- tetragonal CrMn7Co8S16 (space group P-4): r2SCAN (remark: the magnetic order is undecided) highest magnetic moment on any atom 4.09 Bohr magnetons, saturation magnetic polarisation Js 0.39 T, energy by which FM order is favored over the best competing order -219 meV per magnetic atom
- orthorhombic Nb8Mn3O16 (space group Pmna): r2SCAN highest magnetic moment on any atom 4.21 Bohr magnetons, saturation magnetic polarisation Js 0.00 T, unsigned degree of spin polarisation at EF 0.00 %, energy by which FM order is favored over the best competing order -5.2 meV per magnetic atom
- Ti7Al4Bi2 (space group P21/m): r2SCAN (remark: the magnetic order is undecided) highest magnetic moment on any atom 0.85 Bohr magnetons, saturation magnetic polarisation Js 0.00 T, unsigned degree of spin polarisation at EF 0.00 %
- orthorhombic Co2Ge3SbO12 (space group Cmm2): r²SCAN+U highest magnetic moment on any atom 0.90 Bohr magnetons, energy by which FM order is favored over the best competing order -3 meV per magnetic atom
- monoclinic V2CuNa2O8 (space group P21): r²SCAN+U (remark: the magnetic order is undecided) highest magnetic moment on any atom 0.75 Bohr magnetons, saturation magnetic polarisation Js 0.06 T, energy by which FM order is favored over the best competing order 0.0 meV per magnetic atom
- Ni15VSi8O32 (space group R-3m): r²SCAN+U highest magnetic moment on any atom 2.20 Bohr magnetons, saturation magnetic polarisation Js 0.00 T, energy by which FM order is favored over the best competing order -1 meV per magnetic atom
- cubic Ir7Mn4Ge6 (space group Im-3m): PBEsol highest magnetic moment on any atom 3.72 Bohr magnetons, saturation magnetic polarisation Js 0.00 T, unsigned degree of spin polarisation at EF 0.00 %, energy by which FM order is favored over the best competing order -39 meV per magnetic atom; vs experiment: ordered moment = 4.11 μB (for Mn, 10 K, neutron powder diffraction)
- triclinic VCr2In3KCl12 (space group P1): r2SCAN highest magnetic moment on any atom 2.78 Bohr magnetons, saturation magnetic polarisation Js 0.08 T, energy by which FM order is favored over the best competing order -8.6 meV per magnetic atom
- tetragonal PdZrSc (space group P4/nmm): r2SCAN (remark: the magnetic order is undecided) highest magnetic moment on any atom 0.39 Bohr magnetons, saturation magnetic polarisation Js 0.14 T, unsigned degree of spin polarisation at EF 16 %, energy by which FM order is favored over the best competing order 2 meV per magnetic atom
- rhombohedral CuAgO2 (space group R-3m): r2SCAN highest magnetic moment on any atom 0.98 Bohr magnetons, saturation magnetic polarisation Js 0.00 T, energy by which FM order is favored over the best competing order -10 meV per magnetic atom
- triclinic Nb4Sc4F27 (space group P-1): r2SCAN (remark: the magnetic order is undecided) highest magnetic moment on any atom 0.78 Bohr magnetons, energy by which FM order is favored over the best competing order -1 meV per magnetic atom
- monoclinic Sc8Gd7BaHO15 (space group Cm): r2SCAN (remark: the magnetic order is undecided) highest magnetic moment on any atom 6.88 Bohr magnetons, energy by which FM order is favored over the best competing order -2 meV per magnetic atom
- orthorhombic MgEu4C3P2 (space group Pnma): r2SCAN highest magnetic moment on any atom 6.71 Bohr magnetons, saturation magnetic polarisation Js 1.66 T, unsigned degree of spin polarisation at EF 100 %, energy by which FM order is favored over the best competing order 14 meV per magnetic atom
- monoclinic AlRuCoSi (space group P21): r2SCAN highest magnetic moment on any atom 0.85 Bohr magnetons, saturation magnetic polarisation Js 0.00 T, unsigned degree of spin polarisation at EF 0.00 %, energy by which FM order is favored over the best competing order -13 meV per magnetic atom
- hexagonal Nb3SrO6 (space group P-6): r2SCAN (remark: the magnetic order is undecided) highest magnetic moment on any atom 0.09 Bohr magnetons, saturation magnetic polarisation Js 0.02 T, unsigned degree of spin polarisation at EF 23 %
- monoclinic Cr3SbO6 (space group P2/c): r²SCAN+U highest magnetic moment on any atom 2.41 Bohr magnetons, saturation magnetic polarisation Js 0.00 T, energy by which FM order is favored over the best competing order -49 meV per magnetic atom